Calculated properties

Within HSE06 hybrid DFT, GeSeS in I212121 is found to have a calculated direct gap Eg^dir of 3.00 eV.
Sr3Sn5 in Cmcm was studied in r2SCAN meta-GGA, where its E_form equals -0.63 eV/atom.
Within r²SCAN, static, by perturbation theory, ZnBe2Se3 in Cc is found to have a maximum static SHG coefficient for parallel polarizations of 9.67 pm/V and a powder average of the second-order non-linear coefficient d at zero frequency of 6.88 pm/V.
Ga2Se5 in C2/m was studied in HSE06 hybrid DFT, where its birefringence Δn (λ = 248 nm, HSE06 bands) equals 1.740 and its refractive index n at 248 nm from the HSE06 band structure equals 2.31.
Within r2SCAN meta-GGA, ScGaO3 in C2/m is found to have a density of 4.59 g cm⁻³, a formation energy with respect to competing phases of 0 meV per atom and a crystal binding energy relative to isolated atoms of 6.05 eV/atom.
Within r²SCAN+rVV10, CaPdIn in Pnma is found to have an E_form of -0.76 eV/atom.
Cu2MnTe3 in Imm2 was studied in r2SCAN meta-GGA, where its E_form equals -0.20 eV/atom.
HgGaSbTe in R3m (gap: HSE06, wavelength: 365, period: 100, width: 30, height: 150) was studied in an index that was given by hand (remark: with an index that was given by hand), where its wire-grid extinction ratio (ER) at λ = 365 nm equals 28.5 dB, its refractive index n of the film at 365 nm equals 3.47 and its film k at 365 nm equals 1.63.
Within r2SCAN meta-GGA, Gd3SbO7 in Cmcm is found to have a volume of 13.7 A^3/atom.
Within r2SCAN meta-GGA, Ra2Ge in Fm-3m is found to have a current spin polarisation (positive for majority spin) of 0.00 %, a smallest principal value of the plasma frequency tensor of 0.56 eV, an intraband plasma frequency maximised over crystal directions of 0.56 eV, a bulk resistivity times mean free path, ρ0λ of 596.6 10⁻¹⁶ Ω m², a ρλ figure of merit along the optimum axis of 596.6 10⁻¹⁶ Ω m² and a ρ0λ along the worst transport axis of 596.6 10⁻¹⁶ Ω m².
Li2HfP2 in P-3m1 was studied in r²SCAN+rVV10, where its MFP below which phonons contribute 50% of κ_lat at 300 K (r²SCAN, BTE) equals 53.1 nm and its 4ph scattering rate Γ_4ph normalised by the total rate for heat-carrying modes at 300 K (BTE with r2SCAN force constants) equals 4.5 %.
In experiments on Ba2SmSbO6 (Fm-3m), the volume is 15.37 Å³/atom (diffraction). double perovskite Ba2SmSbO6 was studied in r2SCAN meta-GGA, where its volume equals 15.6 A^3/atom.
Within r²SCAN+rVV10, rock-salt lanthanum monoxide in Fm-3m is found to have a net spin moment of 0.00 Bohr magnetons per atom.
Within r2SCAN meta-GGA, beta-MgPd3 is found to have a shear modulus G of 41 GPa and a tensile modulus of 113 GPa.
CsKSe3 in Cmc21 was studied in r²SCAN+rVV10, where its volume equals 33.4 A^3/atom.
the (010) ordered Mg0.5Cd0.5Se surface in Pmn2_1 was studied in r²SCAN+rVV10, where its surface energy equals 0.50 J/m².
Within AMSET without the carriers' screening of phonons (r²SCAN's bands fitted to HSE06's, with spin-orbit coupling), CdBeSe2 in I-42d is found to have an AMSET-calculated hole mobility μh at 600 K of 12 cm² V⁻¹ s⁻¹, an AMSET-calculated p-type power factor maximized over carrier concentration at 600 K of 9.3 μW/(cm K²), an AMSET thermopower at 600 K for 10¹⁹ cm⁻³ hole doping of 408 μV/K, a peak p-type ZT at 600 K with an assumed lattice thermal conductivity of 0.39, a second-best-axis μp at 600 K computed with AMSET of 12 cm² V⁻¹ s⁻¹ and an intrinsic hole–polar-phonon scattering rate at 600 K of 184.9 per ps.
Within r2SCAN meta-GGA, ZrTa2C2 in R-3m is found to have a density of 11.73 g cm⁻³, a formation energy with respect to competing phases of -9 meV per atom, a crystal binding energy relative to isolated atoms of 8.20 eV/atom and a density of states at the Fermi level of 0.19 per eV per atom.
n = 2 Ruddlesden–Popper Sr3Ti2O7 was studied in r²SCANh (remark: without LO-TO splitting), where its ω_max(Γ) equals 702 cm-1.
Y3RuGe2 in Pnma was studied in r2SCAN meta-GGA, where its shear modulus G equals 40 GPa and its tensile modulus equals 103 GPa.
Cu2ZnGeTeS3 in Cm was studied in strained cells' levels (r²SCAN, without spin-orbit coupling), where its conduction-band deformation potential equals 5.6 eV.
Within DFT (PBEsol), ScNbGaC in P-6m2 is found to have a logarithmically averaged phonon energy ħω_log of 20.3 meV and a λep⟨(ħω)²⟩ of 392 meV².
Sc2MoO6 in P321 was studied in r²SCAN+U, where its net spin moment equals 0.00 Bohr magnetons per atom.
YMgAu in P-62m was studied in r2SCAN meta-GGA, where its E_form equals -0.74 eV/atom.
Nd5ThSb6 in C2/m was studied in r²SCAN+rVV10, where its E_form equals -1.41 eV/atom.
the (11-20) h-terbium indate surface was studied in r2SCAN meta-GGA (remark: 4f levels left out), where its E_vac − E_VBM equals 5.95 eV.
Within r2SCAN meta-GGA, Zr3Pd4Ge4 in Immm is found to have a volume of 17.0 A^3/atom.
Within r2SCAN meta-GGA, La2YIr in Pnma is found to have a maximum local magnetic moment of 0.05 Bohr magnetons, a μ_0M_s of 0.04 T, a magnitude of the spin polarisation P at the Fermi energy of 6 % and an energy gain of the FM state over the most stable alternative spin configuration of 4 meV per magnetic atom.
ZnSnBi2 in I-42d was studied in Meep, on r²SCAN+rVV10, where its wire-grid extinction ratio (ER) at λ = 193 nm equals 9.0 dB and its wire-grid transmittance T at λ = 193 nm equals 26 %.
Within r²SCAN+rVV10, MgHgTe2 in I-42d (temperature: 300) is found to have a max. principal κL (300 K, BTE, r2SCAN) of 0.72 W/m-K, a direction-averaged phonon thermal conductivity of the isotopically pure crystal at 300 K from the Boltzmann transport equation with r2SCAN of 0.70 W/m-K, a 4ph scattering rate Γ_4ph normalised by the total rate for heat-carrying modes at 300 K (BTE with r2SCAN force constants) of 34.6 %, a MFP below which phonons contribute 50% of κ_lat at 300 K (r²SCAN, BTE) of 26.2 nm, a phononic thermal conductivity κph parallel to the crystallographic a axis at 300 K from the BTE at the r2SCAN level of 0.69 W/m-K and a κ_lat,b (300 K, BTE, r2SCAN) of 0.69 W/m-K.
Within r2SCAN meta-GGA, Cu2MgIn2S5 in Cm is found to have a phononic thermal conductivity κph parallel to the crystallographic a axis at 300 K from the BTE at the r2SCAN level of 5.11 W/m-K, a κ_lat,b (300 K, BTE, r2SCAN) of 6.24 W/m-K, a lattice thermal conductivity along the c axis at 300 K (BTE, r2SCAN) of 5.23 W/m-K, a MFP below which phonons contribute 50% of κ_lat at 300 K (r²SCAN, BTE) of 145.7 nm, a direction-averaged phonon thermal conductivity of the isotopically pure crystal at 300 K from the Boltzmann transport equation with r2SCAN of 5.55 W/m-K and a 4ph scattering rate Γ_4ph normalised by the total rate for heat-carrying modes at 300 K (BTE with r2SCAN force constants) of 17.0 %.
Within r2SCAN meta-GGA, SrAgIn4 in Cmcm is found to have a minimum over directions of the r2SCAN phonon-limited resistivity ρ at 300 K of 22.94 uOhm cm, a r2SCAN electrical resistivity anisotropy ratio (max/min) of 1.59, a ρph(77 K) from Ziman's formula with r2SCAN of 6.46 uOhm cm, a temperature coefficient of resistivity (TCR) due to electron-phonon scattering at 300 K, calculated with r2SCAN of 0.340 % per K, an electron transport lifetime τtr at 300 K (Drude model, r2SCAN) of 8.1 fs and a r2SCAN plasma frequency of 4.58 eV.